Simulation summary

Within PET-OMat-S (machine-learned potential), As₂In₃N (I-4m2, No. 119) is found to have a volume of 24.4 Å³ per atom.

Within DFT-PBE, GePt₂Ru₂Si₃ (Pm, No. 6) (+1.5% biaxial strain parallel to (001)) is found to have a volume of 15.0 Å³ per atom.

In₃Pt₃Sn₂ (Pmm2, No. 25) (+0.5% biaxial strain parallel to (100)) was studied in DFT-PBE (remark: doubtful: the k-mesh, or the interpolation on it, may be too coarse), where its volume equals 23.2 Å³ per atom.

Au5Cu3Sn8 (C2/m) was studied in DFT-r2SCAN, where its volume equals 21.3 Å³ per atom.

PbSi₁₄Sn (P-42m, No. 111) was studied in PET-OMat-S (machine-learned potential), where its volume equals 22.3 Å³ per atom.

SnZrSe4 (P-3m1) was studied in PBE+D3(BJ), where its volume equals 25.0 Å³ per atom.

Within MACE-MPA-0 (machine-learned potential), GeO₆Te₂ (P2₁/c, No. 14) is found to have a volume of 16.0 Å³ per atom. As measured, GeO6Te2 (P21/c) has a volume of 14.81 Å³/atom (293 K, diffraction).

ZrSi3Ge4 (Pm) was studied in DFT-PBE, where its volume equals 19.8 Å³ per atom.

HfMoN2 (Pnnm) (+0.5% uniaxial strain along [010]) was studied in PET-OMAD-S (machine-learned potential), where its volume equals 10.8 Å³ per atom.

Ge3Si (C2/m) was studied in DFT (LDA), where its volume equals 21.5 Å³ per atom.

AsBrNaY (P4/mmm, No. 123) was studied in CHGNet 0.3.0 (machine-learned potential), where its volume equals 25.4 Å³ per atom.

Within PBE+U, K2Bi2Cr2O7 (C2/m) is found to have a volume of 20.6 Å³ per atom.

Hf₃Si₄Zr (Pmm2, No. 25) (at p = 12 GPa) was studied in MACE-MPA-0 (machine-learned potential), where its volume equals 16.2 Å³ per atom.

Within rev-vdW-DF2, Ge2OS (P-4m2) is found to have a volume of 18.1 Å³ per atom.

BaIP (Cc, No. 9) (-2.4% biaxial strain parallel to (100)) was studied in SevenNet-l3i5 (machine-learned potential) (remark: doubtful: it relaxed to a cell whose proportions differ from the given one's by over 8%), where its volume equals 36.9 Å³ per atom.

Br₂CdGeO₂ (Pmm2, No. 25) (at p = 6 GPa) was studied in DFT (LDA), where its volume equals 16.7 Å³ per atom.